Calculated properties

DFT (PBE) predicts that Zn₂HfSr [P4/mmm, tetragonal] has a mean density of states in a window of roughly ±0.2 eV centred on E_F of 0.621 states/eV per atom.
PET-OMat-S+D3(BJ) (machine-learned potential) predicts that InGaZnO4 [R3m] (-1.6% biaxial strain in the (0001) plane) has an E_strain of 5.222 meV/atom and an average in-plane stress (tensile positive) of -4.455 GPa.
DFT (PBE) predicts that cubic perovskite CaCsF₃ [Pm-3m, cubic] has a ΔH_f of -3.47 eV per atom.
PBE+D3(BJ) gives Zr₃S₅Se [P3m1, trigonal] a C13 of 9.19 GPa, a C33 of 46.64 GPa, a C44 of 12.95 GPa and a Voigt-Reuss-Hill Poisson ratio ν_VRH of 0.215.
PET-OMat-S (machine-learned potential) gives TiHfSi₄ [F222, orthorhombic] a frequency of the lowest Γ-point optical mode (negative values denote imaginary frequencies) of 152.4 cm-1.
DFT (PBE) predicts that SnSi₃C₄ [P-43m, cubic] (under biaxial strain of +1% in the (111) plane) has a computed bandgap energy of 1.70 eV.
PBE+D3(BJ) gives PbSiSb₂ [R3m, rhombohedral] a frequency of the lowest Γ-point optical mode (negative values denote imaginary frequencies) of 22.92 cm-1.
HSE06@PBE gives ZrSi₃O₈ [Fmm2, orthorhombic] (uniaxially strained by -1% along [001]) a computed bandgap energy of 6.54 eV.
r2SCAN+SOC gives Nb₃Se₄ [P6₃/m, hexagonal] a mean atomic volume of 22.0 Å3/atom. Experiment gives it a volume of 21.48 Å³/atom (diffraction).
PET-MAD-S 1.6 (machine-learned potential) gives CsRbGe2Cl6 [Pm] a frequency of the lowest Γ-point optical mode (negative values denote imaginary frequencies) of 18.74 cm-1.
PBE+U gives Mn3FeNi3O8 [C2/m] a unit-cell parameter a of 10.41 Å, a b of 6.197 Å, a cell length c of 6.077 Å and a ∠(a, c) of the conventional cell of 125.4 deg.
DFT (PBEsol) gives PbSnBa₂O₆ [P4/mmm, tetragonal] (under biaxial strain of -1% in the (100) plane) a cell length c of 8.327 Å, a density of 7.907 g/cc, an average nearest-neighbor distance ⟨d_NN⟩ of 2.233 Å, a shortest Ba–neighbor distance in the first coordination shell of 2.912 Å, a maximum distance from Ba to its first-shell neighbors of 2.996 Å and an out-of-plane strain normal to (100) of 0.569 %.
DFT (PBEsol) gives alpha-quartz SiO₂ [P3₂21, trigonal] (uniaxially strained by +2% along [0001]) an electron effective mass m* of 1.85 m0. When SiO2 (amorphous) is measured, the electron mass is 0.5 m_e (film, tunnelling effective mass, thermally grown thin oxide, Fowler-Nordheim tunnelling).
DFT-LDA predicts that SnLi₂Mn [Fm-3m, cubic] has a ΔH_f of 0.07 eV per atom.
DFT (PBEsol) gives Ta2NbW2C5 [R-3m] (at 2.5 GPa) a unit-cell parameter a of 3.105 Å, a cell length c of 38.08 Å, a density of 13.83 g/cc, an average nearest-neighbor distance ⟨d_NN⟩ of 2.183 Å, a shortest Nb–neighbor distance in the first coordination shell of 2.222 Å and a maximum distance from Nb to its first-shell neighbors of 2.222 Å.
DFT (PBE) predicts that Nb7Mn6C8 [P6/m] has a computed E_CBM − E_VBM over the mesh k-points only (may exceed the true E_g, taken as 0 if below 0.1 eV) of 0.00 eV.